Sc2MnFeIr2Al2 (P-4m2) was studied in SCAN+rVV10, where its DOS within ~0.2 eV of EF equals 0.297 states/eV per atom, its spin polarization near the Fermi level equals 5.21 % and its largest single-site spin moment (m_max) equals 3.552 Bohr magnetons.
LiAlS2 (I-42d) was studied in LDA, where its volume equals 19.0 A^3/atom.
Within r²SCAN-L, Sn2Si4C5Ge (Pmm2) (under an applied pressure of 15 GPa) is found to have a DOS within ~0.4 eV of EF of 0.084 states/eV per atom.
Within optB88-vdW, NbPdSi (Pnma) is found to have a DOS within ~0.4 eV of EF of 0.572 states/eV per atom.
Within PBEsol, CoAg2 (I4/mmm) is found to have an E_form of 0.35 eV atom⁻¹.
SnSSe (Pmc21) was studied in MACE-MPA-0+D3(BJ) (machine-learned potential), where its volume equals 23.9 A^3/atom.
Within PET-OMat-S (machine-learned potential), HfZr2Ru4Ge4 (Immm) is found to have a min. optical phonon freq. at Γ (imag. as negative) of 54.51 cm^-1.
Within r²SCAN, BaCaZn4As4 (Cmmm) is found to have a volume of 21.9 A^3/atom.
BeMg3S2Se2 (R3m) (-1.5% isotropic strain within the (10-10) plane) was studied in r²SCAN, where its theoretical direct gap Eg,dir equals 3.160 eV.
In experiments on unstrained Ti2N (P42/mnm), a = 4.945, c = 3.034 Å (database) and the density is 4.913 g/cm³ (X-ray density). Within r²SCAN, ε-Ti2N (P42/mnm) (-2.4% isotropic strain within the (100) plane) is found to have a c-axis lattice parameter of 2.950 Å, a calculated density of 5.067 g/cm3, an average nearest-neighbor distance ⟨dNN⟩ of 2.046 Å, a shortest N nearest-neighbour distance of 2.046 Å, a longest N bond length in the first coordination shell of 2.084 Å and a lattice strain perpendicular to the (100) planes of 2.552 %.
V2RhCo (P4/mmm) was studied in PBEsol, where its Debye temperature ΘD from the average sound velocity equals 453.2 K.
V2WRe2 (R-3m) was studied in PBEsol+DMFT, where its maximum PM-phase persistent d-shell moment equals 0.124 Bohr magnetons, its largest instantaneous d-shell magnetic moment equals 1.771 Bohr magnetons and its quasiparticle mass enhancement equals 1.106.
Zr3Se2Te4 (P-3m1) was studied in optB88-vdW, where its incompressibility equals 29 GPa.
LuAg2O4 (I41/a) was studied in PBEsol, where its volume equals 12.0 A^3/atom.
Within HSE06, K5PdAgO2 (P4/mmm) (+2% axial strain along [001] at fixed cross-section) is found to have a theoretical direct gap Eg,dir of 1.017 eV, a strain energy Es of 1.859 meV/atom and a σ_uniaxial (tensile > 0) of 1.058 GPa.
GdCoPb5 (P4/mmm) (biaxially strained by +2% in the (001) plane, cell otherwise fixed) was studied in HISS, where its DOS within ~0.2 eV of EF equals 0.408 states/eV per atom and its largest single-site spin moment (m_max) equals 7.209 Bohr magnetons.
Ca3Zn2As4 (C2/m) was studied in WC, where its DOS within ~0.2 eV of EF equals 0.135 states/eV per atom.
Cl (Cmce) was studied in r²SCAN+D3(BJ), where its me* equals 2.88 m_0.
Within r²SCAN, NiCo2Cu2Al (Imm2) (in the unit cell of IrCo2Cu2Al) is found to have a total magnetic moment per atom of 0.64 μB/atom.
AlGa6As7 (R3m) was studied in PBEsol, where its E_form equals -0.33 eV atom⁻¹.
Within LDA, Sr2PtAl (R3m) is found to have a volume of 31.5 A^3/atom.
Within PBEsol, Cu5In2Sn (I4/mmm) (remark: doubtful) is found to have a DOS within ~0.2 eV of EF of 0.245 states/eV per atom.
Within r²SCAN+rVV10, SnZnSSe (P3m1) (+1% biaxial strain in the (0001) plane) is found to have a volume of 25.9 A^3/atom.
Ba2GaSnP (P21/m) was studied in SevenNet-0 (machine-learned potential) (remark: without LO-TO splitting), where its highest phonon wavenumber at q = 0 (without LO–TO splitting) equals 349 cm^-1.
Within HSE12, C15 ZrCo2 (+0.5% isotropic strain within the (001) plane) is found to have a theoretical energy gap of 0.00 eV.
MgHg2Zn3Te6 (P3m1) (-1.2% isotropic strain within the (10-10) plane) was studied in r²SCAN, where its orientationally averaged effective hole mass (harmonic average) equals 0.230 m_0, its strain energy Es equals 2.218 meV/atom and its avg. in-plane stress (+ = tension) equals -0.923 GPa.
Within PET-OMAD-S (machine-learned potential), Mo2InC (R3m) is found to have a volume of 14.4 A^3/atom.
Within WC, MgCo2 (Fd-3m) (two-up, two-down spin sequence) is found to have a theoretical energy gap of 0.00 eV.
GeSi4C2 (R3m) (biaxially strained by +1.5% in the (0001) plane, cell otherwise fixed) was studied in HSE06, where its theoretical energy gap equals 0.00 eV.
Within r²SCAN, MnCr2GeS6 (R3) (R3 chemical order, 75% hetero-pairs) is found to have a total magnetic moment per atom of 1.05 μB/atom.
Within MACE-MPA-0 (machine-learned potential), Cs2MgPb (Cmcm) is found to have a min. optical phonon freq. at Γ (imag. as negative) of 32.91 cm^-1.
MnRh2Ga (I4/mmm) was studied in MACE-MPA-0 (machine-learned potential), where its E_form equals -0.56 eV atom⁻¹.